We ran DFT-r2SCAN on Pb5Ge2Si3 (Imm2, #44) (with the lattice vectors of Sn5Ge2Si3) and found that its density of states within about 0.2 eV of the Fermi energy is 0.184 states/eV per atom.
When BaGaSi (Pmmm, #47) is calculated with r2SCAN+SOC, the cell volume per atom is 27 Å³/atom.
When Ti3InSi2 (P4/mmm, #123) is calculated with DFT-PBEsol, the cell volume per atom is 16 Å³/atom.
When SrMgBr2 (R-3m) is calculated with DFT-HSE06, the elastic tensor component C44 is -0.08 GPa.
When Mg4SeTe3 (R3m, #160) ((0001) biaxial strain, ε = -2.4%) is calculated with evGW0@r2SCAN, the computed direct band gap is 3.559 eV.
We ran DFT-HSE06 on Mg2SnS3O (Cm) and found that its min. optical phonon freq. at Γ (imag. as negative) is 84.99 cm-1.
When V4N3 (I4/mmm, #139) is calculated with GAM, the cell volume per atom is 10 Å³/atom.
When CdZrF6 (Fm-3m) is calculated with DFT-PBEsol, the cell volume per atom is 19 Å³/atom.
When L10 AuCu (-2.4% [001] uniaxial strain) is calculated with HSE12 (remark: doubtful: the k-mesh, or the interpolation on it, may be too coarse), the total energy per atom referenced to zero strain is 2.830 meV/atom and the stress along the uniaxial loading direction (positive for tension) is -1.651 GPa.
We ran PBE0-1/3 on GaAlSSe2 (Cc, #9) and found that its cell volume per atom is 24 Å³/atom.
When Au3PS4 (I-42m) is calculated with r2SCAN+D4 (remark: doubtful: it includes the strain energy of another functional's geometry), the heat of formation is 0.0 eV atom⁻¹.
We ran TPSS on CaF2-type PtGa2 (-1% [001] uniaxial strain) and found that its density of states within about 0.2 eV of the Fermi energy is 0.385 states/eV per atom, its mean magnitude of the group velocity on the Fermi surface is 10.48 10⁵ m/s, its total energy per atom referenced to zero strain is 0.226 meV/atom and its stress along the uniaxial loading direction (positive for tension) is -0.403 GPa.
When YScInN3 (P3m1, #156) is calculated with DFT-PBEsol, the heat of formation is -1.2 eV atom⁻¹.
When Na2Hf2O5 (C2/m) (+0.75% uniaxial strain along [100]) is calculated with DFT-r2SCAN, the static dielectric constant κ is 9.
When K2PdBr4 (I4/mmm, #139) is calculated with DD-PBE0, the computed energy band gap is 4.3 eV. Measurements on K2PdBr4 (P4/mmm) find an optical gap of 1.82 eV (single crystal, 8 K, optical absorption).
When Pb2Hg4Se3S3 (P1) (+2% biaxial strain in the (001) plane) is calculated with DFT-PBEsol (remark: without LO-TO splitting), the ω_max(Γ) is 268 cm-1.